First-principles data

Al<sub>2</sub>WO<sub>6</sub> (P4<sub>2</sub>/mnm), without spin polarization; r²SCAN; calculated energy band gap 2.01 eV
TaSe (P-3m1); r2SCAN+rVV10; calculated energy band gap 0.00 eV
Ba<sub>3</sub>Rh<sub>2</sub>Bi<sub>4</sub> (I2<sub>1</sub>2<sub>1</sub>2<sub>1</sub>), without spin polarization; r²SCAN; calculated energy band gap 0.00 eV
double perovskite Cs<sub>2</sub>AgInBr<sub>6</sub> (Fm-3m); HSEsol; calculated energy band gap 1.24 eV [experimental value: optical gap = 2.36 eV (powder, diffuse reflectance)]
Cu<sub>8</sub>Fe<sub>2</sub>O<sub>7</sub> (C2); r2SCAN+U; calculated energy band gap 1.40 eV
CoRu<sub>5</sub> (P-6m2); r²SCAN; calculated energy band gap 0.00 eV
In<sub>2</sub>SnO<sub>5</sub> (C2/c); r2SCAN+rVV10; calculated energy band gap 1.95 eV
HfNbSi2 (Pmc21); r²SCAN; calculated energy band gap 0.00 eV
CdCoS2 (R3m); HSE; calculated energy band gap 2.87 eV
Nb<sub>3</sub>Ge<sub>5</sub> (I4/mcm); r²SCAN; calculated energy band gap 0.00 eV
Ba<sub>2</sub>NiAlN<sub>3</sub> (P2<sub>1</sub>/c); r²SCAN; calculated energy band gap 1.06 eV
Rb<sub>2</sub>CuFeCl<sub>6</sub> (Fm-3m); HSE06+D3; calculated energy band gap 1.76 eV
AlTiNS<sub>2</sub> (P-3m1); r2SCAN+rVV10; calculated energy band gap 0.00 eV
Cd<sub>2</sub>Zn<sub>5</sub>Fe<sub>2</sub>S<sub>10</sub> (P-4); r2SCAN+rVV10; calculated energy band gap 0.84 eV
ZnSc2CrO6 (C2/c); r2SCAN+U; calculated energy band gap 1.07 eV
wadeite-type K<sub>2</sub>TiSi<sub>3</sub>O<sub>9</sub>; HSE; calculated energy band gap 5.19 eV
Ge<sub>5</sub>OSe<sub>4</sub> (P2<sub>1</sub>/c); r2SCAN+rVV10; calculated energy band gap 0.17 eV
Sc<sub>3</sub>N (I4/mmm); r²SCAN; calculated energy band gap 0.00 eV
Mn3InGaAs4 (Cmmm); r2SCAN+rVV10; calculated energy band gap 0.00 eV
CaNiN<sub>2</sub> (Ibam); r²SCAN; calculated energy band gap 0.00 eV
Li<sub>4</sub>MnTiTa<sub>3</sub>S<sub>9</sub> (R3m); r2SCAN+rVV10; calculated energy band gap 0.00 eV
Sr2TiReO6 (No. 124); r²SCAN; calculated energy band gap 1.24 eV
AuScTe3 (Pnma); r2SCAN+rVV10; calculated energy band gap 0.00 eV
CaIr<sub>3</sub> (R3m); r²SCAN; calculated energy band gap 0.00 eV
orthorhombic I; HSE; calculated energy band gap 1.68 eV [experimental value: band gap = 1.3 eV]
InZr<sub>2</sub>SiN<sub>5</sub> (C2/c); r²SCAN; calculated energy band gap 1.70 eV
BaCo<sub>4</sub>F<sub>12</sub> (C2/m); r2SCAN+U; calculated energy band gap 0.91 eV
HBO<sub>2</sub> (P2<sub>1</sub>2<sub>1</sub>2<sub>1</sub>); r2SCAN+rVV10; calculated energy band gap 7.80 eV
Tl2PdTe2 (Immm); r2SCAN+rVV10; calculated energy band gap 0.00 eV
Li<sub>2</sub>Y<sub>2</sub>FeS<sub>5</sub> (P2<sub>1</sub>/m); r²SCAN; calculated energy band gap 0.53 eV
NaCd<sub>6</sub>Al<sub>5</sub>As<sub>4</sub>S<sub>8</sub> (R3m); HSE; calculated energy band gap 2.15 eV
Cs<sub>3</sub>Au<sub>3</sub>Bi<sub>2</sub> (C2/c); HSE; calculated energy band gap 1.69 eV